MoNbS₄ (P6̄m2), under biaxial strain of +1.2% in the (0001) plane by GFN1-xTB (tight binding) (remark: without LO-TO splitting) -> highest zone-center phonon 392 cm⁻¹
rutile SnO2 (P42/mnm), +2.25% shear strain between [100] and [001] by rigid-ion Morse (force field) (remark: without LO-TO splitting) -> highest zone-center phonon 858 cm⁻¹; vs experiment: unstrained SnO2 (rutile, P42/mnm): highest zone-centre phonon 779.2 cm⁻¹ (powder, Raman)
HfO₈Si₂Sn (Immm) by MACE-MPA-0 (machine-learned potential) (remark: without LO-TO splitting) -> highest zone-center phonon 845 cm⁻¹
rock-salt SSc (Fm3̄m), under biaxial strain of +2% in the (001) plane by GGA-PBEsol (remark: without LO-TO splitting) -> highest zone-center phonon 338 cm⁻¹
Ge3TiO8 (P2/m) by GGA-PBEsol (remark: without LO-TO splitting) -> highest zone-center phonon 809 cm⁻¹
antifluorite Mg2Sn (Fm-3m), at 1 GPa by CHGNet 0.3.0 (machine-learned potential) (remark: without LO-TO splitting) -> highest zone-center phonon 185 cm⁻¹; vs experiment: Mg2Sn (antifluorite, Fm-3m) at ambient pressure: highest zone-centre phonon 221 cm⁻¹ (ceramic, 300 K, Raman spectroscopy)
Al₃Pd₁₂Zn (P4/mmm) by PET-OMat-S (machine-learned potential) (remark: without LO-TO splitting) -> highest zone-center phonon 230 cm⁻¹
willemite-II N₄Si₃ (I4̄3d), P = 4 GPa by WC (remark: without LO-TO splitting) -> highest zone-center phonon 941 cm⁻¹; vs experiment: N4Si3 (P63/m) at ambient pressure: highest zone-centre phonon 1047 cm⁻¹ (Raman)
wurtzite GaN, under biaxial strain of -1.5% in the (112̄0) plane by Stillinger-Weber (force field) (remark: without LO-TO splitting) -> highest zone-center phonon 882 cm⁻¹; vs experiment: unstrained GaN (P63mc): highest zone-centre phonon 692 cm⁻¹ (300 K, inelastic x-ray scattering)
CdHgS2 (P3m1) by r²SCAN+rVV10 (remark: without LO-TO splitting) -> highest zone-center phonon 296 cm⁻¹
Mo₃Si (Fm3̄m), cell parameters taken from Fe₃Si by r2SCAN meta-GGA (remark: without LO-TO splitting) -> highest zone-center phonon 497 cm⁻¹
AgAlAs2P2 (C2), at 1.5 GPa by GGA-PBEsol (remark: without LO-TO splitting) -> highest zone-center phonon 406 cm⁻¹